DFT results

monteponite (CdO) / GGA-PBE / volume: 13.7 Å³ per atom [experiment: volume = 12.95 Å³/atom (diffraction)]
Cd₃Se₂Te₂Zn in P3m1 / r²SCAN / elastic constant C13: 32.49 GPa / elastic constant C33: 85.56 GPa / elastic constant C44: 12.67 GPa / Poisson's ratio (Hill average): 0.354 / longitudinal speed of sound in a polycrystal: 3.434 km/s / transverse speed of sound in a polycrystal: 1.634 km/s
Br₂HfMnO₂ in Pmm2, uniaxial [010] strain of +1.2% / vdW-DF-C09 / net magnetic moment: 0.00 μB per atom
Pt₂SSe₃, 2D form / GGA-PBEsol / calculated band gap: 1.45 eV
CdO₆PtSr₃ in R3̄c, lattice fixed to that of Sr₃MgPtO₆ / GGA-PBE / calculated band gap: 2.29 eV
Ti3V2Ge3 in P63/mcm / MACE-MPA-0 (machine-learned potential) / shear modulus (Hill average): 72.47 GPa / Young's modulus (Hill average): 188.9 GPa / elastic constant C11: 282.2 GPa / elastic constant C12: 154.8 GPa / elastic constant C13: 63.36 GPa / elastic constant C33: 319.3 GPa
HfRh3 in Pm-3m / GGA-PBE / volume: 15.4 Å³ per atom [experiment: volume = 14.96 Å³/atom (diffraction)]
HgMg₃S₂Se₂ in Pmm2 / PET-MAD-S 1.6+D3(BJ) (machine-learned potential) / lowest optical phonon at the zone centre (negative if imaginary): 33.26 cm⁻¹